Calculated properties

Task: estimate the r2SCAN result for LiB2PN4 (I-42m, No. 121).
Answer: total magnetic moment per atom 0.00 μ_B/atom

Q: What does r²SCAN+U give for Ni7CrNb16O48 (C2) (remark: the magnetic order is undecided)?
A: The largest local moment is 2.84 μ_B, the magnetization is 0.14 T and the energy gain of the FM state over the most stable alternative spin configuration is -6 meV per magnetic atom.

Task: estimate the r²SCAN+rVV10 result for Zr2Se3 (C2/m, No. 12).
Answer: modulus of elasticity in shear 44 GPa and tensile modulus 110 GPa

Task: estimate the r²SCAN+U result for the hollandite-type BaTi6O12 (110) surface (I4/m, No. 87).
Answer: surface energy γ 0.80 J/m^2

Task: estimate the r2SCAN result for V7FeB8 (Pmm2, No. 25).
Answer: calculated band gap E_g 0.00 eV

Task: estimate the r²SCAN+rVV10 result for FeGa3 (P42/mnm).
Answer: heat of formation -0.11 eV/atom
When FeGa3 (P42/mnm) is measured, the formation enthalpy is -99.2 kJ/mol (powder, 298 K, direct synthesis calorimetry).

Q: What does r2SCAN give for the Hf3O (01-12) surface (R-3c, No. 167)?
A: The surface energy γ is 2.22 J/m^2.

Task: estimate the r2SCAN result for Co4Ni3Sn7 (P6/mmm, No. 191).
Answer: V/N 16.8 Å³/atom

Task: estimate the r²SCAN+rVV10 result for the (011) surface of FeTaSb7(BF4)7F36 (Pm) (remark: perhaps lowered by a distortion).
Answer: surface energy γ 0.19 J/m^2

Task: estimate the optB86b-vdW result for SrBiCuO2S (P4/nmm, No. 129).
Answer: V/N 17.8 Å³/atom

Task: estimate the r2SCAN result for UReB4 (P2/m).
Answer: largest local moment 1.57 μ_B, magnetization 0.00 T, magnitude of the spin polarisation P at the Fermi energy 0.00 % and energy gain of the FM state over the most stable alternative spin configuration -25 meV per magnetic atom

Task: estimate the r2SCAN result for Zr2Si2SbTe (P4mm, No. 99).
Answer: bulk modulus K 102 GPa

Task: estimate the HSE06 result for Sc3GaO6 (R-3, No. 148).
Answer: heat of formation -3.28 eV/atom

Q: What does r²SCAN+U give for Al2VO4 (Pnma, No. 62)?
A: The modulus of elasticity in shear is 90 GPa and the tensile modulus is 228 GPa.

Task: estimate the r2SCAN result for TaMoO4 (I41md).
Answer: bulk modulus K 232 GPa

Task: estimate the r2SCAN result for ScRh2Si2 (I4/mmm, No. 139).
Answer: bulk modulus K 177 GPa